First-principles data

1. tetragonal PbMg4S5 [I4/mmm, tetragonal]: PET-MAD-S 1.6 (machine-learned potential) (remark: without LO-TO splitting) highest optical phonon frequency at Γ 355 cm^-1
2. HfSe2, ultrathin sheet: PBE (remark: without LO-TO splitting) highest optical phonon frequency at Γ 226 cm^-1
3. rock-salt LaAs [Fm-3m]: PBEsol (remark: without LO-TO splitting) highest optical phonon frequency at Γ 130 cm^-1
4. orthorhombic AlSb [Cmcm, orthorhombic], -3% strain applied along the [010] axis: PBE (remark: without LO-TO splitting) highest optical phonon frequency at Γ 240 cm^-1 [experiment: unstrained AlSb (F-43m): highest zone-centre phonon 319 cm⁻¹ (infrared reststrahlen reflectivity)]
5. Ba2SrTi3O9 [P3m1]: rigid-ion Morse (force field) (remark: doubtful; without LO-TO splitting) highest optical phonon frequency at Γ 760 cm^-1
6. w-BN [P6_3mc, hexagonal], -1.5% strain applied along the [0001] axis: PBEsol+D3(BJ) (remark: without LO-TO splitting) highest optical phonon frequency at Γ 1138 cm^-1 [experiment: unstrained BN (hexagonal, AA' stacking, P63/mmc): highest zone-centre phonon 1367 cm⁻¹ (infrared spectroscopy)]
7. tetragonal RuAl2 [I4/mmm, tetragonal]: MACE-MPA-0 (machine-learned potential) (remark: without LO-TO splitting) highest optical phonon frequency at Γ 419 cm^-1
8. Al3PAs2 [Imm2]: LDA (remark: without LO-TO splitting) highest optical phonon frequency at Γ 425 cm^-1
9. tetragonal GaIn2NAs2 [I-4m2, tetragonal]: PET-MAD-S 1.6+D3(BJ) (machine-learned potential) (remark: without LO-TO splitting) highest optical phonon frequency at Γ 428 cm^-1
10. RuCoSi4 [R-3m]: MACE-MPA-0 (machine-learned potential) (remark: without LO-TO splitting) highest optical phonon frequency at Γ 334 cm^-1
11. TiSiC2 [P3m1]: SevenNet-0 (machine-learned potential) (remark: without LO-TO splitting) highest optical phonon frequency at Γ 748 cm^-1
12. cubic Cu3N [Pm-3m, cubic], -3.6% strain applied along the [001] axis: AM05 (remark: without LO-TO splitting) highest optical phonon frequency at Γ 831 cm^-1 [experiment: Cu3N (cubic anti-ReO3, Pm-3m): highest zone-centre phonon 629.1 cm⁻¹ (film, FTIR reflectivity and transmissivity)]
13. rhombohedral Zn2SnGeO6 [R3, rhombohedral]: SevenNet-0 (machine-learned potential) (remark: without LO-TO splitting) highest optical phonon frequency at Γ 680 cm^-1
14. orthorhombic GeTaCSn [Pmm2, orthorhombic]: PET-OMat-S (machine-learned potential) (remark: doubtful: it relaxed to a cell whose proportions differ from the given one's by over 8%; without LO-TO splitting) highest optical phonon frequency at Γ 622 cm^-1
15. Ba2OsH6 [Fm-3m]: PBEsol (remark: without LO-TO splitting) highest optical phonon frequency at Γ 1861 cm^-1
16. trigonal Pb3Se2Te [P-3m1, trigonal], under biaxial strain of +0.75% in the (0001) plane: GFN1-xTB (tight binding) (remark: without LO-TO splitting) highest optical phonon frequency at Γ 185 cm^-1